Computed values

According to SCAN, nickel orthotellurate [R3] has a largest local spin magnetic moment μ_spin of 1.680 μB. Experimentally, it has an ordered moment of 1.93 μB (for Ni, 1.5 K, neutron powder diffraction).